## Cd2SeTe [P-4m2]
GGA-PBEsol results
volume per atom: 31.1 Å³/atom

## monoclinic Au4V [C2/m], biaxially strained by -1.6% in the (001) plane
GGA-PBEsol results
volume per atom: 16.2 Å³/atom

## triclinic C28H26N4S4 [P-1], external pressure of 3 GPa
r2SCAN+D3(BJ) results
volume per atom: 8.7 Å³/atom
measured: C28H26N4S4 (P-1) at ambient pressure: volume 10.55 Å³/atom (133 K, diffraction)

## orthorhombic PbNb5 [Cmmm]
HSE06 results
volume per atom: 18.6 Å³/atom

## LaCoGe [P4/nmm], spins ferromagnetic
GGA-PBEsol results
volume per atom: 19.8 Å³/atom
measured: LaCoGe (P4/nmm): volume 20.60 Å³/atom (diffraction)

## In3Al2P3As2 [R3m], -2.4% biaxial strain in the (0001) plane
GFN1-xTB (tight binding) results
volume per atom: 23.8 Å³/atom

## hexagonal Pb3Ir2RuSc3 [P-62m]
PET-OMAD-S (machine-learned potential) results
volume per atom: 18.9 Å³/atom

## In6TeSe2S3 [P3m1], -1% uniaxial strain along [11-20]
r2SCAN+D3(BJ) results
volume per atom: 28.8 Å³/atom

## tetragonal Al4Cu3La2Ge [P-4m2]
GGA-PBEsol results
volume per atom: 18.5 Å³/atom

## hemusite (MoSnCu6S8)
GGA-PBEsol results
volume per atom: 19.2 Å³/atom

## monoclinic C6H5NO3 [P2_1/m], external pressure of 4 GPa
r2SCAN+D3(BJ)-ATM results
volume per atom: 8.2 Å³/atom
measured: C6H5NO3 (P21/m) at ambient pressure: volume 9.91 Å³/atom (125 K, diffraction)

## Mn5Fe [Amm2]
r2SCAN+rVV10 results
volume per atom: 10.2 Å³/atom

## rhombohedral NbS2 [R-3m], +4.5% uniaxial strain parallel to [1-100]
rVV10 results
volume per atom: 20.9 Å³/atom

## SrCdSCl2 [P2/m]
r2SCAN+rVV10 results
volume per atom: 25.8 Å³/atom

## trigonal MoSiGe [P3_212], biaxially strained by +0.75% in the (11-20) plane
GGA-PBEsol results
volume per atom: 14.2 Å³/atom

## orthorhombic ordered LaGe0.25Si0.75 [Pmm2], biaxially strained by -0.75% in the (001) plane
GGA-PBEsol results
volume per atom: 24.8 Å³/atom

## alpha-B [R-3m], +0.8% uniaxial strain along [11-20]
GGA-PBEsol results
volume per atom: 7.2 Å³/atom
measured: unstrained B (R-3m): volume 7.32 Å³/atom (diffraction)

## Hf2N2Se [P63/mmc], +1.6% biaxial strain in the (0001) plane
PET-OMat-S (machine-learned potential) results
volume per atom: 15.4 Å³/atom

## rhombohedral Pb4Pd3 [R-3m]
GGA-PBEsol results
volume per atom: 23.0 Å³/atom

## monoclinic PtMo3S7Te [Pm]
r2SCAN+D3(BJ) results
volume per atom: 19.8 Å³/atom

## ZrSi2-type HfGe2
GGA-PBEsol results
volume per atom: 17.5 Å³/atom
measured: volume 18.03 Å³/atom (diffraction)

## orthorhombic Bi2AgSb [Pmmm]
BEEF-vdW results
volume per atom: 30.9 Å³/atom

## orthorhombic Sn2Te [Cmcm]
GGA-PBEsol results
volume per atom: 27.3 Å³/atom

## rhombohedral Cu3NiCo4 [R-3m], external pressure of 5 GPa
PET-OMat-S (machine-learned potential) results
volume per atom: 10.9 Å³/atom

## YSn2 [Cmcm], +2.4% biaxial strain in the (001) plane
LDA results
volume per atom: 25.6 Å³/atom

## hexagonal InCoY3S7 [P6_3]
SevenNet-0 (machine-learned potential) results
volume per atom: 21.2 Å³/atom

## orthorhombic NiPt5Fe6 [Immm], biaxially strained by -1% in the (100) plane
GGA-PBEsol results
volume per atom: 12.9 Å³/atom

## orthorhombic Al4CaBaSe4Te4 [C222]
SCAN results
volume per atom: 30.8 Å³/atom

## triclinic Te2O3F2 [P-1]
PET-OMAD-S+D3(BJ) (machine-learned potential) results
volume per atom: 13.4 Å³/atom

## monoclinic ReSnS3Se [C2/m]
rev-vdW-DF2 results
volume per atom: 20.9 Å³/atom

## Ru2Y2O7 pyrochlore, -1.5% uniaxial strain parallel to [001]
GGA-PBEsol results
remark: doubtful
volume per atom: 11.5 Å³/atom

## tetragonal NbAs [I4_1md]
GGA-PBEsol results
volume per atom: 17.1 Å³/atom
measured: volume 17.39 Å³/atom (diffraction)